## TiNbCN (R3m), neutral Nb-on-Ti antisite, 28-atom cell, from the pure elements
GGA-PBEsol results
defect formation energy: 1.06 eV

## NbBiS₂Se₂ (Pm)
PBE+D3(BJ) results
energy of formation: -0.62 eV per atom

## Zn₂SrBaO₂S₂(010) slab (Amm2), 3.9 Å film
GGA-PBE results
remark: doubtful: it includes the strain energy of another functional's geometry
surface energy: 0.63 J/m²

## AlN (aluminium nitride) (Fm3̄m), substitutional C impurity at the N site, 1 in 16
PBE+D4 results
remark: doubtful: it includes the strain energy of another functional's geometry
substitution energy: 4.59 eV

## Cd₂Au₃(001) slab (C2/m), 14.2 Å film
PW91 results
remark: doubtful: the k-mesh, or the interpolation on it, may be too coarse
density of states within about 0.2 eV of the Fermi level: 0.265 states/eV per atom

## ScAlInGaO6 (R3)
GGA-PBEsol results
shear modulus (Hill average): 89.74 GPa
Young's modulus (Hill average): 234.0 GPa
elastic constant C11: 345.4 GPa
elastic constant C12: 160.7 GPa
elastic constant C13: 120.7 GPa
elastic constant C33: 302.9 GPa

## Sn₂Zn₂Ba(100) slab (P4/nmm), 9.5 Å film
PET-OMat-S (machine-learned potential) results
surface energy: 0.49 J/m²

## Li7TaO6 (R3), Ni substituting for Li (site 3 of 3), 7.14% Ni
GGA-PBEsol results
remark: doubtful
calculated widest gap near the Fermi level: 1.099 eV

## ZnAuHf₄(100) slab (C2/m), 5.7 Å film
GGA-PBEsol results
work function: 4.02 eV

## Ca2Mg3In (R-3m), Au substituting for Mg, 1 in 12
WC results
remark: doubtful: it includes the strain energy of another functional's geometry
substitution energy: -1.06 eV

## Al₁₂Nb (Im3̄), substitutional Zn impurity at the Al site, 1 in 24
GGA-PBEsol results
density of states within about 0.4 eV of the Fermi level: 0.486 states/eV per atom

## NbSe₂ (niobium(IV) selenide) (P6₃/mmc), neutral Nb self-interstitial, 36-atom cell
PBE+D3(BJ) results
largest shift of a host atom: 0.178 Å

## Ti2NbN3 (Pmmm)
PET-OMat-S (machine-learned potential) results
bulk modulus: 274 GPa

## Sn2SeSO8, sheet
GGA-PBE results
remark: doubtful: it includes the strain energy of another functional's geometry
energy of mixing from SnSO4 and SnSeO4 as such sheets: 1.375 meV/atom

## Ga₂Zr (Cmmm)
vdW-DF-C09 results
remark: doubtful: it includes the strain energy of another functional's geometry
energy of formation: -0.61 eV per atom

## AlGa₂Li₃S₃O₃ (P1)
WC results
volume: 13.1 Å³ per atom

## ZnRhY₂ (P4/mmm), neutral Y on the Zn site, 32-atom cell, from the pure elements
SevenNet-0 (machine-learned potential) results
defect formation energy: 1.48 eV

## SnMoSi (P3₂12)
GGA-PBEsol results
lattice constant a: 4.905 Å
lattice constant c: 7.003 Å
density: 8.286 g/cm³
mean distance to the nearest neighbour: 2.716 Å
shortest distance between two atoms: 2.704 Å

## HgCd₂SeTe₂(112̄0) slab (P3m1), 9.0 Å film
r²SCAN results
electron affinity: 4.20 eV

## GaAlNAs (P3m1), (11-20) surface, 7.1 Å film
GGA-PBE results
remark: doubtful: it includes the strain energy of another functional's geometry
surface energy: 0.21 J/m²

## ScNbO₄ (scandium orthoniobate) (Pmn2₁), (100) surface, 10.2 Å film
GGA-PBE results
ionization potential: 6.86 eV

## CdHfO3 (C2/m)
GGA-PBEsol results
remark: doubtful
mean distance to the nearest neighbour: 2.065 Å
lattice constant a: 12.01 Å

## Ga4Se3S (P3m1), Pb substituting for Ga (site 3 of 4), 1 in 16
PBE+D3(BJ) results
lattice constant a: 3.774 Å
lattice constant c: 15.91 Å
mean distance from the doped site to its 4 nearest neighbours: 2.753 Å
change in volume per atom: 2.310 %

## Ti₂HfSi₃O₁₂ (P1)
MACE-MPA-0 (machine-learned potential) results
transverse speed of sound in a polycrystal: 2.542 km/s
elastic Debye temperature: 324.4 K

## BiIn2SbTe6, sheet
GGA-PBE results
remark: doubtful
electron affinity: 5.07 eV

## Li₂H₂SO₅ (P2₁)
r²SCAN+D4 results
calculated band gap: 6.62 eV

## cubic perovskite strontium titanium trioxide, neutral O vacancy, 40-atom cell
GGA-PBE results
mean outward shift of the defect site's first shell of neighbours: 0.074 Å
largest shift of a host atom: 0.097 Å

## FePI (Pmn2₁)
HSEsol results
calculated widest gap near the Fermi level: 1.328 eV
calculated gap between filled and empty levels: 1.328 eV

## Ta₂YLaO₈ (P1)
r²SCAN results
remark: doubtful: it includes the strain energy of another functional's geometry
energy of formation: -3.47 eV per atom

## ordered CdSe₀.₅Te₀.₅(112̄0) slab (P3m1), 4.5 Å film
DFT-LDA results
electron affinity: 3.55 eV

## α-CTa2 (P-3m1)
GGA-PBEsol results
density of states within about 0.4 eV of the Fermi level: 0.289 states/eV per atom

## TiO2-II (Pbcn), Ga substituting for Ti, 6.25% Ga
GFN1-xTB (tight binding) results
calculated widest gap near the Fermi level: 2.004 eV
calculated gap between filled and empty levels: 0.000 eV
lab value: TiO2 (Pbcn): optical gap 3.18 eV (nanostructure, roughly, taken as an indirect gap, at an unstated temperature, by EELS and diffuse reflectance, on a nanocrystalline powder)